* cubic YbSn3 [Pm-3m, no. 221]: r²SCAN lattice constant a 4.680 Å, density 8.573 g/cm³, mean distance to the nearest neighbour 3.309 Å, shortest distance between two atoms 3.309 Å [experiment: a = 4.681 Å (experimental value quoted from Iandelli and Palenzona)]
* monoclinic Ti7C2N5 [C2/m, no. 12], phosphorus dopant on a nitrogen site (site 2 of 3), 20% P-doped: r²SCAN lattice constant a 10.25 Å, lattice constant b 3.067 Å, lattice constant c 9.448 Å, mean distance from the doped site to its 6 nearest neighbours 2.399 Å, change in volume per atom 8.868 %
* orthorhombic In4NP3 [Amm2, no. 38]: r²SCAN lattice constant a 4.011 Å, lattice constant b 8.067 Å, lattice constant c 11.35 Å
* RuNi4Si10 [R-3m], Ge substituting for Si (site 4 of 5), 10% Ge: PBEsol lattice constant a 3.844 Å, lattice constant c 47.73 Å, mean distance from the doped site to its 10 nearest neighbours 2.626 Å, change in volume per atom 1.623 %
* orthorhombic Ta6NbMo [Cmmm, no. 65]: r²SCAN lattice constant a 6.608 Å, lattice constant b 9.292 Å, lattice constant c 4.615 Å
* tetragonal ordered Ga0.25Al0.75Sb [I-42m, no. 121]: r²SCAN lattice constant a 6.173 Å, lattice constant c 24.63 Å
* tetragonal ordered RbCl0.75Br0.25 [I4/mmm, no. 139], potassium dopant on a rubidium site (next to 2 Br and 4 Cl), 1 of 16 replaced: r²SCAN lattice constant a 6.682 Å, lattice constant c 13.35 Å, mean distance from the doped site to its 6 nearest neighbours 3.274 Å, change in volume per atom -0.847 %
* monoclinic HfAu5 [C2/m, no. 12]: r²SCAN lattice constant a 9.252 Å, lattice constant b 3.954 Å, lattice constant c 6.179 Å
* tetragonal silicon disulfide [I-42d, no. 122]: r²SCAN lattice constant a 5.545 Å, lattice constant c 8.694 Å [experiment: a = 5.42, c = 8.718 Å (X-ray diffraction)]
* orthorhombic Rb2CoSe2 [Ibam, no. 72], manganese dopant on a cobalt site, 1 of 6 replaced: HSE06 (remark: not the ground state) lattice constant a 7.260 Å, lattice constant b 13.75 Å, lattice constant c 6.597 Å, mean distance from the doped site to its 4 nearest neighbours 2.574 Å, change in volume per atom 0.616 %
* IrSF, lead dopant on an iridium site in a sheet, 1 of 12 replaced: r²SCAN lattice constant a 3.369 Å, height between the outermost atoms 2.532 Å, mean distance from the doped site to its 6 nearest neighbours 2.699 Å, change in area per atom 1.081 %
* hexagonal SrAu3Zn2 [P6/mmm, no. 191], lithium dopant on a zinc site, 8.33% Li-doped: r²SCAN lattice constant a 5.833 Å, lattice constant c 4.085 Å, mean distance from the doped site to its 6 nearest neighbours 2.644 Å, change in volume per atom -0.150 %
* Mg3V2O8 [Cmce], P substituting for O (site 1 of 3), 1 in 16: r²SCAN lattice constant a 6.146 Å, lattice constant b 11.70 Å, lattice constant c 8.545 Å, mean distance from the doped site to its nearest neighbour 2.167 Å, change in volume per atom 7.410 %
* trigonal ZrPtS3Se [P3m1, no. 156]: r2SCAN+D3(BJ) lattice constant a 3.641 Å, lattice constant c 11.20 Å, density 5.960 g/cm³, mean distance to the nearest neighbour 2.498 Å, mean distance from Se to its 3 nearest neighbours 2.484 Å
* rhombohedral Li2AgTlCl6 [R3, no. 146], tin dopant on a thallium site, 1 of 4 replaced: r²SCAN lattice constant a 6.565 Å, lattice constant c 18.18 Å, mean distance from the doped site to its 6 nearest neighbours 2.466 Å, change in volume per atom 1.314 %
* monoclinic ordered Cd0.125Hg0.875S0.5Se0.5 [Pm, no. 6], copper dopant on a mercury site (site 4 of 7), 1 of 14 replaced: r²SCAN lattice constant a 7.360 Å, lattice constant b 4.222 Å, lattice constant c 14.07 Å, mean distance from the doped site to its 4 nearest neighbours 2.375 Å, change in volume per atom -2.597 %